Computed values

compound; symmetry; system; functional; remark; volume [Å³/atom]; observed
In2AsN; P4/mmm; at p = 8 GPa; AM05; -; 17.0; -
Na2CdCl2Br2; I4/mmm; -; PET-OMat-S+D3(BJ) (machine-learned potential); -; 28.5; -
LaAg3Si2 (lanthanum silver silicide); Cmmm; -; HSE06; -; 19.5; -
BI3; P63/m; -; LDA; -; 34.3; volume 38.96 Å³/atom (diffraction)
ScInAu2O6 (scandium indium gold oxide); P2/m; -; GGA-PBEsol; -; 13.0; -
CaGeF6; R-3; -; GGA-PBEsol; doubtful: two programs disagree under PBEsol; 15.2; -
LiO8; C2; -1.6% biaxial strain in the (001) plane; r²SCAN; -; 9.9; -
ordered BiAl0.5Ga0.5O3; Cm; -; LDA; -; 12.2; -
In3Ga3AlAs7 (indium gallium aluminum arsenide); R3m; -; r²SCAN+D3(BJ)-ATM; -; 24.9; -
intermetallic BaY; P-3m1; -; r²SCAN; -; 43.6; -
CdHgSe2; Cm; -; PET-MAD-S 1.6 (machine-learned potential); -; 29.3; -
intermetallic ZrNi2Al; P6_3/mmc; -; HSE06; -; 14.4; -